Computed values

According to PBEsol, AlBN2 in Cm, #8 (+4.5% uniaxial strain along [010], other dimensions held) (remark: doubtful) has an orientationally averaged effective hole mass (harmonic average) of 1.253 m_0. According to PBE, delta-WN in P-6m2, #187 (-1.5% biaxial strain in the (11-20) plane, other dimensions held) has a lowest optical phonon frequency at Γ (imaginary shown as negative) of 493.7 1/cm. At the r2SCAN level, Rb4Pd3Ni3S8 in C2, #5 (-1% biaxial strain in the (001) plane) (remark: doubtful) shows an orientationally averaged effective hole mass (harmonic average) of 2.571 m_0. According to rigid-ion Morse (force field), MgSiO3 in C2/m (-3% biaxial strain in the (100) plane) has a volume per atom of 10.0 Å3/atom. Measurements on unstrained MgSiO3 (Pbca) find a volume of 10.43 Å³/atom (diffraction). At the PBEsol level, WC-type TaN shows a volumetric mass density of 15.25 g/cm3, a mean distance to the closest neighbouring atom of 2.215 Å, a unit-cell edge length a of 2.923 Å, a unit-cell parameter c of 2.870 Å and a min. NN distance for Ta of 2.215 Å. Experimentally, it has a = 2.938, c = 2.883 Å (diffraction). Experimentally, TaN (phase not stated) has a density of 14.4 g/cm³. According to PET-OMat-S (machine-learned potential), ZrMnSi2 in Pmn21 has a volume per atom of 14.7 Å3/atom. Experiment gives ZrMnSi2 (Immm) a volume of 14.72 Å³/atom (diffraction). At the vdW-DF-cx level, GeSn3O4 in P4mm shows an electron effective mass of 0.29 m_0. According to SevenNet-0 (machine-learned potential), La2YAl3O9 in Cmmm, #65 (+2.4% biaxial strain in the (001) plane) has a volume per atom of 11.1 Å3/atom. At the HSE06@PBE level, a nanosheet of GaTe (-2.4% biaxial strain in its plane) shows an IP of 5.49 eV. At the PBE+D3(BJ) level, ordered MoS0.25Se1.75 in Pm, #6 shows a unit-cell edge length a of 5.645 Å, a cell length b of 3.261 Å, a unit-cell parameter c of 12.67 Å, a volumetric mass density of 6.896 g/cm3, a mean distance to the closest neighbouring atom of 2.494 Å and an interaxial angle β in the conventional cell of 90.01 degrees. According to SevenNet-0 (machine-learned potential), AgNO3 in R3c, #161 has a compression modulus of 36 GPa. As measured, AgNO3 (Pbca) has a bulk modulus of 28.8 GPa. At the optB88-vdW level, PtCoSi2 in P4/mmm, #123 (remark: doubtful: it includes the strain energy of another functional's geometry) shows an E_f of -0.11 eV/atom. According to PBEsol, chalcopyrite ZnSnSb2 (-0.8% uniaxial strain along [001]) has a total energy per atom referenced to zero strain of 0.241 meV atom⁻¹ and a uniaxial stress (tension positive) of -0.306 GPa. At the r2SCAN level, ordered Hf0.125Ti0.875Si in Pm, #6 (-2.4% uniaxial strain along [100]) shows a theoretical band-gap energy of 0.00 eV. According to HSE06, fluorite-type MgF2 in Fm-3m has a theoretical band-gap energy of 8.61 eV. Experimentally, MgF2 (P42/mnm) has a band gap of 12.4 eV (reflectance). At the revPBE level, LiPd in P-6m2, #187 shows an E_f of -0.45 eV/atom. At the PBE+D3(BJ) level, wurtzite InP (-2% biaxial strain in the (0001) plane) (remark: without LO-TO splitting) shows a highest Γ-point phonon frequency of 336 1/cm. Experimentally, unstrained InP (zinc blende, F-43m) has a highest zone-centre phonon of 305 cm⁻¹ (single crystal, 300 K, Raman scattering). At the PBEsol level, C11b NbSi2 in I4/mmm, #139 shows a θ_D^el of 670.6 K. When NbSi2 (P6422) is measured, the Debye temperature is 688 K (single crystal, from elastic constants by resonant ultrasound spectroscopy). At the PBEsol+D3(BJ) level, InGa2AlSe6 in R3, #146 (remark: doubtful: it includes the strain energy of another functional's geometry) shows an E_f of -0.52 eV/atom. At the PET-MAD-S 1.6 (machine-learned potential) level, CaHg5 in F-43m shows a lowest optical phonon frequency at Γ (imaginary shown as negative) of -40.31 1/cm. According to PET-OMat-S (machine-learned potential), Fe3CoB4 in Pc has a v_t (polycrystal) of 4.337 km s⁻¹ and a θ_D^el of 720.9 K. According to revPBE, Ni2Ge in P63/mmc has a volume per atom of 12.1 Å3/atom. According to PBE, InSc3O6 in R3, #146 (+1% biaxial strain in the (0001) plane) has a relative change in the (0001) interplanar spacing of -0.901 %. At the PBE level, ordered NbAs0.5P0.5 in Pc, #7 (-2.25% biaxial strain in the (001) plane) shows a unit-cell edge length a of 4.715 Å, a cell length b of 4.714 Å, a unit-cell parameter c of 6.377 Å, a volumetric mass density of 7.356 g/cm3, a mean distance to the closest neighbouring atom of 2.543 Å and a minimum distance from As to its nearest neighbors of 2.556 Å. According to r2SCAN, KBrF4 in I4/mcm, #140 has an E_f of -1.79 eV/atom. Measurements on KBrF4 (I4/mcm) find a formation enthalpy of -967.4 kJ/mol (quoted from Shagalov's 2010 dissertation). According to PBE, InBi in P4/nmm, #129 (-1.2% uniaxial strain along [001]) has a theoretical band-gap energy of 0.00 eV. According to PET-MAD-S 1.6 (machine-learned potential), BaCaGa2Bi2 in P2/m, #10 has a compression modulus of 34 GPa. At the GFN1-xTB (tight binding) level, Ge8Si7C in Cm, #8 (at 2 GPa) shows a N(E) within ~0.4 eV of E_F of 0.091 states/eV per atom. At the PBE level, SnGe2 in P-3m1, #164 shows a theoretical band-gap energy of 0.00 eV. According to PET-OMAD-S (machine-learned potential), NaSn2As2 in R-3m, #166 (+1.5% biaxial strain in the (0001) plane, other dimensions held) has a total energy per atom referenced to zero strain of 3.811 meV atom⁻¹ and a half-trace of the in-plane stress tensor (compression negative) of 1.549 GPa. According to rigid-ion Morse (force field), ZrGe3O8 in C222, #21 (+0.5% biaxial strain in the (001) plane) has a volume per atom of 11.3 Å3/atom. According to PBE, Sr2MgOsO6 in Fm-3m, #225 (+2.25% shear strain between [110] and [001]) has a magnetic moment per atom of 0.19 μB/atom.